Crystal & Space group & System & measured & Theory & Remark & Result \\
\hline
CaMgO4 & #148 & P-1-ordered, unlike-pair fraction 50% & - & DFT (r2SCAN) & - & average electron effective mass 1.30 m_0 \\
ordered Hf0.5Zr0.5O2 & #65 & - & - & DFT (r2SCAN) & doubtful & average electron effective mass 0.88 m_0 \\
CrPd2Ag & #123 & under an applied pressure of 4 GPa & - & OFR2 & - & net spin moment 0.87 Bohr magnetons per atom \\
CaRu4Sb12 & Im-3 & - & - & DFT-LDA & doubtful: the average over energy may be far from the value at the Fermi level itself, and can even change the other way & D(E) averaged from about 0.4 eV below to about 0.4 eV above E_F 0.647 states/eV per atom \\
Zr6SiP2 & #189 & - & - & r²SCAN+SOC & - & D(E) averaged from about 0.2 eV below to about 0.2 eV above E_F 0.292 states/eV per atom \\
Mg3CdHf4Co6 & Pm & - & - & PET-OMat-S (machine-learned potential) & - & enthalpy of formation -0.06 eV per atom \\
BaAuZn2Ge & #107 & - & - & DFT (r2SCAN) & - & bulk elastic modulus 65 GPa \\
TiPt2Al & #123 & (001) in-plane biaxial strain of -3% & - & vdW-DF3-opt2 & doubtful & E_strain 16.96 meV/atom \\
Ag2CaGe & Fm-3m & - & - & vdW-DF-C09 & - & enthalpy of formation -0.27 eV per atom \\
Zr3PbC & #63 & (010) in-plane biaxial strain of +1.6% & - & DFT (r2SCAN) & - & lattice parameter a 3.510 Å; unit cell dimension b 12.05 Å; lattice parameter c 9.327 Å; volumetric mass density 8.299 g/cm³; average nearest-neighbour interatomic distance 2.476 Å; minimum first-shell distance around C 2.311 Å \\
C20H10Br8O4 & P-1 & - & - & rVV10 & - & enthalpy of formation -0.22 eV per atom \\
RbYbO2 & R-3m & - & volume = 16.15 Å³/atom (diffraction) & hybrid DFT (HSE06) & - & volume 16.2 A^3/atom \\
TiPd2Ag4 & C2/m & at 20 GPa & - & PET-OMat-S (machine-learned potential) & - & volume 14.7 A^3/atom \\
NaMgSb & #129 & +1% uniaxial strain parallel to [110] & unstrained NaMgSb (P4/nmm): volume = 27.57 Å³/atom (diffraction) & DFT (PBEsol) & - & volume 27.1 A^3/atom \\
Fe3Ni7 & #12 & (001) in-plane biaxial strain of +3% & unstrained Fe0.3Ni0.7 (alloy, Fm-3m): saturation moment per atom = 1.26 μB (magnetisation) & hybrid DFT (HSE06) & - & net spin moment 1.56 Bohr magnetons per atom \\
YAg2Al2 & #139 & - & - & PET-MAD-S 1.6 (machine-learned potential) & - & bulk elastic modulus 89 GPa \\
ZrRuFeGe & #216 & - & - & vdW-DF-C09 & - & volume 14.3 A^3/atom \\
FePdCu2 & #119 & spin spiral, turn angle 120° & - & DFT (r2SCAN) & - & net spin moment 0.00 Bohr magnetons per atom \\
VSn2S5Se & #156 & - & - & HSEsol & - & largest on-site spin moment 1.615 μ_B \\
Nb6PdPt & #200 & - & - & MACE-MPA-0 (machine-learned potential) & - & volume 17.5 A^3/atom \\
LiYbCd & #187 & -4.5% strain along the [11-20] axis, no transverse cell relaxation & - & DFT (PBEsol) & 4f levels left out & calculated VBM–CBM gap 0.00 eV \\
ScRu2Co & P4/mmm & - & - & DFT-LDA & - & D(E) averaged from about 0.2 eV below to about 0.2 eV above E_F 1.378 states/eV per atom; average Fermi velocity 3.252 10⁵ m/s; largest on-site spin moment 0.000 μ_B \\
Sr2IrPtGa4 & #38 & (001) in-plane biaxial strain of -1.5% & - & PET-MAD-S 1.6 (machine-learned potential) & - & volume 21.3 A^3/atom \\
Ta3Co2 & #139 & - & - & MACE-MPA-0 (machine-learned potential) & - & enthalpy of formation -0.07 eV per atom \\